DFT results

crystal, space group, case, theory, remark, result, experiment
Zn2MgO3, No. 8, "Cm ordering, 50% unlike pairs", PBEsol, -, cell parameter a 11.77 Å; b lattice parameter 3.259 Å; lattice constant c 7.648 Å; density ρ 4.747 g/cm3; mean nearest-neighbour distance 1.968 Å; conventional-cell β 104.4 °, -
Li6CSe, P-6m2, -, PET-OMat-S (machine-learned potential), -, bulk modulus K 36 GPa, -
AlGa3N2AsP, Cm, -, r2SCAN, -, volume per atom 16 Å³ per atom, -
beta-BeO, -, -, r2SCAN, doubtful: it includes the strain energy of another functional's geometry, heat of formation -2.9 eV/atom, "BeO (bromellite, P63mc): formation enthalpy = -145.7 kcal/mol, or -3.159 eV/atom"
MgBi, P-6m2, -1% biaxial strain in the (0001) plane, PET-OMAD-S (machine-learned potential), without LO-TO splitting, highest phonon wavenumber at q = 0 (without LO–TO splitting) 207 cm^-1, -
BiOBr, No. 62, "biaxial ε∥ = +0.75%, (001) plane", PET-OMat-S (machine-learned potential), -, elastic strain energy 0.543 meV/atom; mean biaxial stress (tension positive) 0.484 GPa, -
MoV2O6, No. 14, -, PBE+U, -, cell parameter a 4.591 Å; b lattice parameter 4.596 Å; lattice constant c 10.32 Å; conventional-cell β 115.9 °, -
Sn2ZrHfS8, No. 156, "biaxial ε∥ = -0.8%, (0001) plane", PBE+D3(BJ), -, volume per atom 22 Å³ per atom, -
WS2, No. 194, "biaxial ε∥ = +3%, (0001) plane", PBE+D3(BJ), -, volume per atom 18 Å³ per atom, unstrained WS2 (P63/mmc): volume = 17.68 Å³/atom (diffraction)
C11b Ni2Ta, -, -, AM05, doubtful: it includes the strain energy of another functional's geometry, heat of formation -0.3 eV/atom, -
B1-MoN, -, -, PBEsol, without LO-TO splitting, highest phonon wavenumber at q = 0 (without LO–TO splitting) 194 cm^-1, -
BN, No. 194, -, rVV10, -, volume per atom 9 Å³ per atom, volume = 9.04 Å³/atom (diffraction)
CdHg3S2Te2, No. 123, at p = 3 GPa, rSCAN, -, DOS near EF (about ±0.2 eV) 0.423 states/eV per atom, -
HgPbTe2, No. 160, "biaxial ε∥ = +1.2%, (0001) plane", LDA, -, computed Eg^dir 0.811 eV, -
SnHf2GeO8, No. 65, "biaxial ε∥ = +0.75%, (010) plane", PBEsol, -, harmonic average of the effective mass of holes over crystal directions 1.728 m_0; elastic strain energy 2.206 meV/atom; mean biaxial stress (tension positive) 4.409 GPa, -
carobbiite (KF), -, "biaxial ε∥ = +3.6%, (111) plane", PBE, without LO-TO splitting, highest phonon wavenumber at q = 0 (without LO–TO splitting) 150 cm^-1, unstrained KF (Fm-3m): highest zone-centre phonon = 185.8 cm⁻¹
Cd5HgS2Se4, P3m1, -, PBEsol, -, density ρ 5.813 g/cm3; mean nearest-neighbour distance 2.590 Å; cell parameter a 4.255 Å; lattice constant c 20.82 Å; mean distance d_avg of the 4 nearest atoms from the Hg site 2.640 Å, -
ordered InP0.75Sb0.25, No. 156, -, PBE, -, heat of formation -0.2 eV/atom, -
CdRbClI2, No. 123, at p = 4 GPa, revPBE, -, computed Eg^dir 0.993 eV, -
TiCd2GeO6, No. 146, "biaxial ε∥ = -1%, (0001) plane", PBE, -, volume per atom 12 Å³ per atom, -
CsNaH2O2, Pm, -, PBEsol, -, volume per atom 18 Å³ per atom, -
Al2InLa2Sb, No. 44, "biaxial ε∥ = -1%, (001) plane", HSE06, "doubtful: the step to a band edge, which was taken from another method's bands, may not hold here", computed electronic band gap 0.0 eV, -
InBi2SbSe6, -, freestanding sheet, r2SCAN+D3(BJ), -, me* 0.19 m_0, -
SnTiSr2O6, No. 123, -, PBE, -, computed electronic band gap 2.0 eV, -
LaBe2N2Cl, No. 187, -, MS2, -, heat of formation -0.8 eV/atom, -
CrB, Cmcm, -, LDA, -, DOS near EF (about ±0.2 eV) 0.678 states/eV per atom; average band velocity magnitude at EF 3.349 10⁵ m/s, -
Ta2NiBa3O9, No. 164, -, WC, doubtful, harmonic average of the effective mass of holes over crystal directions 3.986 m_0, -
In2GaN3, Imm2, -, r2SCAN, -, volume per atom 14 Å³ per atom, -
Cu2CN2, No. 139, -, MACE-MPA-0 (machine-learned potential), without LO-TO splitting, highest phonon wavenumber at q = 0 (without LO–TO splitting) 2000 cm^-1, -
W6Nb, No. 69, -2% strain applied along the [100] axis, PBEsol, -, cell parameter a 3.102 Å; b lattice parameter 4.502 Å; lattice constant c 31.63 Å; density ρ 17.99 g/cm3; mean nearest-neighbour distance 2.719 Å; shortest W–neighbor distance in the first coordination shell 2.713 Å, -
Li4C2PN3, No. 38, +2.4% strain applied along the [001] axis, TPSS, -, computed electronic band gap 2.6 eV, -
SnMoSe4, -, freestanding sheet, HSE06, -, computed electronic band gap 0.0 eV, -